DFT results

1. Rh2CuAl8 (C2/m), (010) surface, 6.8 Å film: HSE06 calculated band gap 0.00 eV
2. Ga2BP2As (I-4m2): HSE06 calculated band gap 1.18 eV
3. PdNiF6 (R-3), (10-10) surface, 7.1 Å film: HSE12 calculated band gap 1.17 eV
4. Mg6Pd5Sn (Immm): HSE06 calculated band gap 0.00 eV
5. monoclinic Mg₂La₃In₄ intermetallic (C2/m, No. 12): LDA calculated band gap 0.00 eV
6. PdNiIn2Bi (P3m1), (11-20) surface, 4.5 Å film: HSE03 calculated band gap 0.00 eV
7. orthorhombic Br₄ICl₃ (Imm2, No. 44): DD-PBE0 calculated band gap 2.47 eV
8. orthorhombic Pd₈AgZn₂ intermetallic (Immm, No. 71): GGA-PBEsol calculated band gap 0.00 eV
9. AuCu2Sn3 (R-3), (11-20) surface, 3.6 Å film: HSEsol calculated band gap 0.00 eV
10. BaRuP (P4/nmm), (101) surface, 3.7 Å film: HSE06 calculated band gap 0.00 eV
11. tetragonal LaVO₄ (I4₁/amd, No. 141): r2SCANh calculated band gap 4.37 eV [observed: LaVO4 (monoclinic monazite, P21/c): band gap = 3.5 eV (powder)]
12. orthorhombic In₄GaP₃As₂ (Imm2, No. 44): HSE06 calculated band gap 0.99 eV
13. monoclinic SrCaCo₄Ga₂B₂ (C2, No. 5): r2SCAN0 (remark: doubtful) calculated band gap 0.95 eV
14. orthorhombic Ti₂Ta₂Zn intermetallic (Fmmm, No. 69), (010) surface, 8.7 Å film: r2SCAN+SOC calculated band gap 0.00 eV
15. tungsten ruthenium silicide (WRu₂Si), (110)-oriented slab, about 8 Å thick (on the ordered crystal's own axes): HISS calculated band gap 0.00 eV
16. RbSrSb (P4/nmm): optB88-vdW calculated band gap 1.10 eV
17. trigonal LaScNi₂Sn₂ intermetallic (P-3m1, No. 164), (10-10) surface, 7.6 Å film: HSE03 calculated band gap 0.00 eV
18. orthorhombic bismuth indium selenide (BiInSe₃) (Pnma, No. 62): HSE12s calculated band gap 1.92 eV [observed: BiInSe3 (alloy, R-3m): band gap = 0.85 eV (film, optical)]
19. monoclinic ruthenium silicide (Ru₂Si) (C2/m, No. 12), (001) surface, 10.8 Å film: HSE06 calculated band gap 0.00 eV
20. tetragonal lutetium scandium silver oxide (LuScAg₄O₈) (I-4, No. 82): TM calculated band gap 0.00 eV
21. Ge2Si2C (Cm), (010) surface, 7.2 Å film: r2SCAN+rVV10 calculated band gap 0.25 eV
22. orthorhombic tantalum vanadium nitride (Ta₂V₂N₃) (Fmmm, No. 69): r²SCAN calculated band gap 0.00 eV
23. tetragonal NaCa₂NSe (P4/mmm, No. 123): HSE06 calculated band gap 1.44 eV
24. Hf2Sn2PtSe10 (Cm): HISS+SOC calculated band gap 1.40 eV